Simulation summary

| Crystal | Method | Bulk modulus B_0 [GPa] | measured |
|---|---|---|---|
| brucite Mg(OH)2 | HSE06+D3, Reuss's bound, as under hydrostatic pressure | 55 | bulk modulus = 39.6 GPa (brucite (CdI2-type, trigonal), 300 K, synchrotron powder X-ray diffraction under pressure) |